Simulation summary

When cadmium metagermanate (CdGeO₃) (R3̄) (constrained to the ZnGeO₃ lattice) is calculated with HSE06, the computed energy gap is 4.41 eV.
We ran HSE06 on Zr₂SeS (Imma) and found that its mean density of states in a window of roughly ±0.4 eV centred on E_F is 0.470 states/eV per atom and its highest phonon frequency at q = 0 for the cell used in the calculation is 292.7 cm^-1.
When BaAs (P6̄m2) is calculated with PBEsol, the bulk modulus K is 35 GPa.
When YRu₂GeSi (I4mm) (biaxially strained by +2% in the (001) plane) is calculated with r2SCAN, the strain energy is 12.53 meV atom⁻¹ and the average of the two in-plane principal stresses (tension taken as positive) is 5.781 GPa.
We ran HSE06 on EuOH (R3̄m) (biaxially strained by -3% in the (0001) plane) and found that its maximum spin magnetic moment on a single atom is 5.930 Bohr magnetons.
We ran r2SCAN on zircon-type lutetium(III) phosphate (I4₁/amd) (ε_[001] = +3%, uniaxial) and found that its lowest Γ-point phonon frequency excluding acoustic modes (imaginary reported as negative) is 125.9 cm^-1, its Tr(κ_L)/3 at 300 K is 11.71 W m⁻¹ K⁻¹, its lattice contribution to the thermal conductivity normal to the c axis at 300 K is 11.34 W m⁻¹ K⁻¹, its κ_L along the c axis at 300 K is 12.46 W m⁻¹ K⁻¹ and its mean κ_lat of the monoisotopic crystal at T = 300 K is 11.73 W m⁻¹ K⁻¹. Experiment gives unstrained LuPO4 (I41/amd) a thermal conductivity of 11.97 W/(m K) (polycrystal, 98% dense, 293 K, from thermal diffusivity and specific heat).
We ran r2SCAN on InGa₅BP₇ (R3m) and found that its mass per unit volume is 4.141 g/cm^3, its mean nearest-neighbor separation is 2.293 Å, its a-axis length is 3.816 Å, its length of lattice vector c is 65.92 Å and its average distance from the P site to the atoms in its nearest-neighbour shell is 2.345 Å.
When LaPt2CuSi2 (P-3m1) is calculated with AM05, the computed energy gap is 0.00 eV.